How well do first-principles methods describe Cr2TeO6 (P42/mnm)?

Lattice constant a. Calculations give 4.63 Å with PBE+U and 4.542 Å with HSE. Measurements give 4.545 Å (4 K, neutron powder diffraction) and 4.546 Å (diffraction).